Simulation summary

According to r2SCAN, tetragonal In$_{2}$NAs (P-4m2) (in the unit cell of In$_{2}$NP) has a polycrystalline shear modulus in the Voigt-Reuss-Hill approximation of 29.12 GPa, a VRH-averaged elastic modulus E of 80.17 GPa, an elastic stiffness constant C$_{11}$ of 159.8 GPa, an elastic stiffness constant C$_{12}$ of 76.48 GPa, an elastic stiffness constant C$_{13}$ of 94.25 GPa and an elastic stiffness constant C$_{33}$ of 126.8 GPa.

Experiment gives unstrained Ag3LiO2 (Ibam) a volume of 14.10 Å³/atom (diffraction). At the PET-OMAD-S (machine-learned potential) level, orthorhombic Ag$_{3}$LiO$_{2}$ (Ibam) (biaxially strained by +2.25% in the (001) plane) shows an average volume per atom of 14.0 Å3/atom.

At the LDA level, Cr3NiBi4 (P-3m1) shows a total magnetic moment per atom of 1.29 μB per atom.

According to WC, rhombohedral CuCdO$_{2}$ (R3m) ([0001] axis strained by +1%, remaining dimensions unchanged) has a calculated VBM–CBM gap of 0.00 eV.

According to PET-OMAD-S (machine-learned potential), orthorhombic W$_{2}$TaTi (Pmmm) has a ΔH$_{f}$ of -0.02 eV per atom.

At the PBE0@PBE level, orthorhombic Cd$_{2}$MgS$_{3}$ (Imm2) (in the unit cell of MgCd$_{2}$Se$_{3}$) shows a calculated VBM–CBM gap of 2.99 eV.

At the HSE06 level, a freestanding sheet of lithium tetrabromogallate (LiGaBr$_{4}$) shows a calculated E$_{g}$^dir of 3.331 eV.

According to revPBE, Ca2TiSnO6 (P4mm) (remark: doubtful) has a directionally averaged hole effective mass (harmonic mean) of 1.604 mₑ.

According to PBE, GeSi3O8 (C2/m) (+1.5% biaxial strain in the (010) plane) has an average volume per atom of 8.6 Å3/atom.

According to PBEsol, LaLuAl2O6 (P-3m1) has an electron effective mass m* of 0.37 mₑ.

According to PBEsol, a freestanding sheet of ScAsSe$_{2}$Te (remark: without LO-TO splitting) has a highest Γ-point phonon frequency of 280 cm^-1.

Measurements on unstrained LiCl (Fm-3m) find a volume of 17.00 Å³/atom (diffraction). According to PBEsol, wurtzite lithium chloride (biaxially strained by -1.6% in the (0001) plane) has an average volume per atom of 19.8 Å3/atom.

In experiments on Ti5Ge3 (P63/mcm), the volume is 16.06 Å³/atom (diffraction). According to PBEsol, hexagonal Ti$_{5}$Ge$_{3}$ (P6$_{3}$/mcm) has an average volume per atom of 15.7 Å3/atom.

At the PW91 level, HgZn3S4 (P3m1) (+1.5% biaxial strain in the (0001) plane) shows a calculated VBM–CBM gap of 0.79 eV.

At the PBE level, hP12-WB2 (P63/mmc) (-2.4% biaxial strain in the (10-10) plane) shows a density of states N(E) averaged over approximately E$_{F}$ ± 0.4 eV of 0.260 states/eV per atom, a strain energy of 26.74 meV/atom and a half-trace of the in-plane stress tensor (compression negative) of -19.72 GPa.

At the PBEsol level, CuAu-ordered GaInP2 (P-4m2) (+1.6% biaxial strain in the (001) plane) shows an ε$_{zz}$ (z normal to the (001) plane) of -1.619 %.

According to SevenNet-l3i5 (machine-learned potential), monoclinic Al$_{2}$GaB$_{2}$N$_{5}$ (Cm) ([001] axis strained by +2%, remaining dimensions unchanged) has a strain energy of 4.220 meV/atom and a tension-positive uniaxial stress of 7.629 GPa.

Measurements on CuBr (F-43m) find a band gap of 3.07 eV (zinc blende, 0 K, direct). According to B3LYP, zinc blende cuprous bromide has a calculated VBM–CBM gap of 2.44 eV.

Experiment gives In0.5Ga0.5N (alloy, wurtzite, P63mc) a band gap of 1.75 eV (film, 295 K, optical absorption). At the PW91 level, InGaN2 (R3m) (-0.5% uniaxial strain along [0001]) shows a calculated E$_{g}$^dir of 0.357 eV.

At the r2SCAN level, ScInN2 (R-3m) (+4.5% uniaxial strain along [1-100], other dimensions held) shows a calculated VBM–CBM gap of 2.04 eV.

According to rev-vdW-DF2, tetragonal PbC$_{3}$ (P-4m2) has an average volume per atom of 12.2 Å3/atom.

According to PBE, WVS2Se2 (P3m1) (on the lattice of TaWS2Se2) has a density of states N(E) averaged over approximately E$_{F}$ ± 0.2 eV of 0.218 states/eV per atom, a spin polarisation in the vicinity of the Fermi level of -61.41 % and a maximum atom-resolved spin moment of 1.073 Bohr magnetons.

When SiO2 (Fd-3m) is measured, a = 7.12 Å (cristobalite (C9 type)) and the density is 2.19 g/cm³ (β-cristobalite). At the r2SCAN level, cubic silicon dioxide (SiO$_{2}$) (Fd-3m) shows a cell length a of 7.403 Å, a mass density of 1.968 g/cm^3, an average nearest-neighbor distance of 1.603 Å, a shortest Si–neighbor distance in the first coordination shell of 1.603 Å and a largest Si–ligand distance in the first coordination shell of 1.603 Å.

According to PW91, tetragonal Ta$_{3}$Ge$_{5}$ (P4/mmm) has a density of states N(E) averaged over approximately E$_{F}$ ± 0.2 eV of 0.790 states/eV per atom.